First-principles data

## B2 OsTi (Pm-3m)
PET-OMat-S (machine-learned potential) results
remark: without LO-TO splitting
ω_max(Γ): 220 cm^-1

## Sn2Ru3 (R-3m)
PET-OMat-S (machine-learned potential) results
remark: without LO-TO splitting
ω_max(Γ): 246 cm^-1

## L12 MnPt3 (Pm-3m)
SevenNet-l3i5 (machine-learned potential) results
remark: without LO-TO splitting
ω_max(Γ): 197 cm^-1

## MgZnCl4 (Cmmm)
GW (G0W0@PBE) results
computed min. direct gap: 5.647 eV

## bcc Ba
PBE results
VRH Poisson's ratio: 0.232
longitudinal sound velocity v_l (polycrystalline): 2.146 km/s
polycrystalline shear wave velocity: 1.267 km/s
Debye characteristic temperature from elastic data: 104.8 K
expt.: Poisson's ratio 0.28 (bcc, polycrystal, derived from measured elastic moduli), longitudinal speed of sound 2080 m/s (295 K), transverse speed of sound 1160 m/s (295 K), Debye temperature 110 K (approximate value)

## 3R-WS2 (R3m), +1.6% strain along the [11-20] axis, no transverse cell relaxation
PBE+D3(BJ) results
static ε_r: 12

## WMgSr2O6 (I4/m), -3% (001) biaxial strain
r2SCAN results
volume: 12 Å³ per atom

## Cd2Sc (Fd-3m), same cell size and shape as ScAl2
PBEsol results
electronic DOS in a window of about ±0.2 eV centered on the Fermi energy: 1.093 states/eV per atom

## rock-salt GaN (Fm-3m), +1.6% strain along the [111] axis, no transverse cell relaxation
LDA results
strain energy E_s: 3.964 meV per atom
uniaxial normal stress (compression negative): 8.618 GPa

## LuYAl2O6 (I-42m)
PBEsol results
electron effective mass: 0.70 mₑ

## PtNiGe2 (Pmn21), +0.5% biaxial strain in the (001) plane
PET-OMat-S (machine-learned potential) results
strain energy E_s: 0.396 meV per atom
average in-plane normal stress (+ tensile, − compressive): 0.801 GPa

## InYSc8N10 (P-1)
PBE results
formation energy: -1.6 eV/atom

## EuGe2-type CaSi2, -2.25% (11-20) biaxial strain
r2SCAN results
volume: 21 Å³ per atom
expt.: unstrained CaSi2 (P-3m1): volume 22.25 Å³/atom (diffraction)

## Bi12Os4La (Im-3)
PET-MAD-S 1.6 (machine-learned potential) results
incompressibility: 82 GPa

## FeCo3 (Pm-3m)
SevenNet-0 (machine-learned potential) results
Hill shear modulus: 47.16 GPa
Hill-averaged Young's modulus: 131.2 GPa
stiffness matrix element C11: 223.1 GPa
stiffness matrix element C12: 188.2 GPa
stiffness matrix element C44: 89.27 GPa
VRH Poisson's ratio: 0.391

## In3Ca2As3 (P4mm)
PBE+D2 results
computed band gap: 0.0 eV

## SI (Aea2), same cell size and shape as SBr
r²SCAN+rVV10 results
electron effective mass: 0.55 mₑ

## Nb2SSe2Te (P3m1)
PBE results
remark: doubtful: it includes the strain energy of another functional's geometry
formation energy: -0.8 eV/atom

## TlAl2CSb (P4mm)
rSCAN results
electronic DOS in a window of about ±0.2 eV centered on the Fermi energy: 0.412 states/eV per atom

## ZnCl2, 2D sheet, biaxially strained in plane by -2%
PBE results
computed band gap: 4.6 eV

## TaW (R-3m)
optB88-vdW results
computed band gap: 0.0 eV

## ZnHgCdS3 (P3m1), +1% (0001) biaxial strain
Stillinger-Weber (force field) results
softest optical mode frequency at q = 0 (negative if unstable): 57.28 cm^-1

## W2SeTe3 (P3m1)
GW (G0W0@PBEsol) results
computed band gap: 1.0 eV

## MnCuAs (Pmm2), -0.5% (001) biaxial strain
SevenNet-l3i5 (machine-learned potential) results
strain energy E_s: 0.235 meV per atom
average in-plane normal stress (+ tensile, − compressive): -0.538 GPa

## cinnabar (HgS) (P3221)
PBE+D4 results
volume: 24 Å³ per atom
expt.: volume 23.55 Å³/atom (diffraction)

## gamma-CuTi (P4/nmm), P = 12 GPa
LDA results
volume: 13 Å³ per atom
expt.: CuTi (P4/nmm) at ambient pressure: volume 14.22 Å³/atom (diffraction)

## GaAs, -1% strain applied along the [111] axis
r2SCAN results
volume: 23 Å³ per atom
expt.: unstrained GaAs (F-43m): volume 22.59 Å³/atom (diffraction)

## Zn2SeTe (P3m1), +3% uniaxial strain along [0001]
GW (G0W0@PBEsol) results
computed min. direct gap: 0.987 eV
expt.: unstrained ZnSe0.5Te0.5 (alloy, F-43m): band gap 2.3 eV

## In3GaN4 (Cm), +2.4% biaxial strain in the (001) plane, other dimensions held
HSE06 results
computed min. direct gap: 0.665 eV

## Ir2NbTa (P4/mmm), +0.8% (001) biaxial strain
PBEsol results
unit-cell edge length a: 2.870 Å
unit-cell edge length c: 7.645 Å
mass per unit volume: 17.36 g/cm3
average nearest-neighbor distance: 2.783 Å
min. Ta–1NN distance: 2.779 Å
maximum first-shell Ta–neighbour separation r_max: 2.870 Å

## Pt3CoGeSi3 (Pm), +2% (010) biaxial strain, out-of-plane dimension fixed
SevenNet-0 (machine-learned potential) results
strain energy E_s: 13.12 meV per atom
average in-plane normal stress (+ tensile, − compressive): 6.825 GPa

## ScNi5 (P6/mmm), -1.6% uniaxial strain along [0001]
RPBE results
volume: 13 Å³ per atom
expt.: unstrained ScNi5 (P6/mmm): volume 12.34 Å³/atom (diffraction)